First-principles data

## K2TaNbO6 (space group P4/mmm)
PBE results
lowest zone-centre optic mode frequency (negative when imaginary): -215.7 cm^-1

## TaHfSi2 (space group Pmmm)
PBEsol results
volume: 16.2 Å³/atom

## Cu3Ni (space group Cmmm), (100)-plane biaxial strain: +2.4%, cell clamped out of plane
PET-OMat-S (machine-learned potential) results
E(ε) − E(0): 14.28 meV atom⁻¹
average of the two in-plane principal stresses (tension taken as positive): 7.785 GPa

## GaTe, sheet, on the lattice of GaSe
PBEsol results
ionization potential: 4.37 eV

## LiKTe (space group P4/nmm)
rev-vdW-DF2 results
volume: 29.4 Å³/atom
experiment: volume 30.12 Å³/atom (diffraction)

## lanthanum yttrium oxide (space group P3m1), (0001) in-plane biaxial strain of +1%
PBEsol results
volume: 14.7 Å³/atom

## ZnSiO3 (space group Imm2), +2% biaxial strain in the (010) plane, other dimensions held
PBEsol results
average nearest-neighbor distance: 1.859 angstrom
shortest O nearest-neighbour distance: 1.812 angstrom
longest O–neighbour distance in the first coordination sphere: 2.036 angstrom

## YPtBi (space group F-43m)
BLYP results
lowest zone-centre optic mode frequency (negative when imaginary): 101.6 cm^-1

## Nb2SeTe3 (space group P3m1)
r2SCAN+D3(BJ) results
average DOS within approximately ±0.2 eV of the Fermi level: 0.976 states/eV per atom

## AuSrSi3 (space group I4mm), (001) in-plane biaxial strain of +2.25%
revPBE+D3(BJ) results
average DOS within approximately ±0.2 eV of the Fermi level: 0.292 states/eV per atom
average of the two in-plane principal stresses (tension taken as positive): 2.866 GPa

## zirconium mononitride (space group P63/mmc), uniaxial strain ∥ [1-100]: -1%
r²SCAN results
volume: 12.0 Å³/atom
experiment: unstrained ZrN (Fm-3m): volume 11.99 Å³/atom (diffraction)

## Re2YSiC (space group Cmcm)
PBEsol results
average DOS within approximately ±0.2 eV of the Fermi level: 0.426 states/eV per atom

## In2Sc4YN7 (space group Cm)
MACE-MPA-0+D3(BJ) (machine-learned potential) results
lowest zone-centre optic mode frequency (negative when imaginary): 102.6 cm^-1

## Sn2AuSb2 (space group C2/c)
AM05 results
remark: doubtful: it includes the strain energy of another functional's geometry
formation enthalpy: -0.05 eV/atom

## In2TeS (space group Fmmm), at 4 GPa
PBEsol results
a-axis length: 6.855 angstrom
length of lattice vector b: 10.67 angstrom
cell length c: 10.78 angstrom
calculated density: 6.558 g cm⁻³
average nearest-neighbor distance: 2.761 angstrom

## AlGaPSb (space group Pmm2), +4.5% [010]/[001] shear strain
PBE0@PBE results
remark: doubtful: the step to a band edge, which was taken from another method's bands, may not hold here
calculated band gap E_g: 1.49 eV

## TiGeO4 (space group Cmmm), (001) in-plane biaxial strain of -1.6%
GW (G₀W₀@PBE) results
calculated smallest direct gap: 2.739 eV

## ZnSn2GeO4 (space group Cm), -2.4% biaxial strain in the (100) plane
MACE-MPA-0 (machine-learned potential) results
volume: 16.3 Å³/atom

## ZrAgSi2 (space group P4/nmm)
PBEsol results
a-axis length: 3.773 angstrom
cell length c: 9.298 angstrom
calculated density: 6.406 g cm⁻³
average nearest-neighbor distance: 2.688 angstrom
shortest Zr nearest-neighbour distance: 2.754 angstrom
longest Zr–neighbour distance in the first coordination sphere: 2.809 angstrom

## Sn2SiGeO8 (space group Pmmm), uniaxial [100] strain of +1%, laterally clamped
PBEsol results
electron effective mass: 0.21 m_e

## half-Heusler PdScSb
PET-OMat-S (machine-learned potential) results
remark: without LO-TO splitting
highest optical phonon frequency at Γ: 210 cm^-1

## AlCdS2Cl (space group P2/m)
PBE results
hole effective mass (harmonic mean over directions): 0.775 m_e

## HfScH4 (space group R-3m)
PET-MAD-S 1.6 (machine-learned potential) results
lowest zone-centre optic mode frequency (negative when imaginary): 171.9 cm^-1

## Ba2H3NO6 (space group P-62m), uniaxial strain ∥ [0001]: -1%
PET-MAD-S 1.6 (machine-learned potential) results
volume: 13.1 Å³/atom
experiment: unstrained Ba2H3NO6 (P-62m): volume 13.09 Å³/atom (150 K, diffraction)

## calcite-type indium orthoborate (space group R-3c)
SevenNet-l3i5 (machine-learned potential) results
volume: 10.9 Å³/atom
experiment: volume 10.36 Å³/atom (296 K, diffraction)

## Ni5Ru3Ge2Si2 (space group P3m1)
PBEsol results
volume: 11.9 Å³/atom

## Mo3Ag (space group Pm-3m)
PET-OMAD-S (machine-learned potential) results
lowest zone-centre optic mode frequency (negative when imaginary): 133.8 cm^-1

## NBT (space group R3)
PBEsol results
volume: 11.6 Å³/atom

## ZrTa2C3 (space group C2/m)
PBEsol results
a-axis length: 16.56 angstrom
length of lattice vector b: 3.190 angstrom
cell length c: 5.523 angstrom
calculated density: 11.81 g cm⁻³
average nearest-neighbor distance: 2.233 angstrom
conventional-cell β: 109.4 degrees

## W3Zr3C5 (space group Cm)
MACE-MPA-0 (machine-learned potential) results
volume: 12.5 Å³/atom

## B4N3P (space group P3m1)
PBEsol results
volume: 7.1 Å³/atom

## BiMn2Cl (space group P3m1), under an applied pressure of 6 GPa
revPBE results
maximum spin magnetic moment on a single atom: 3.625 μ_B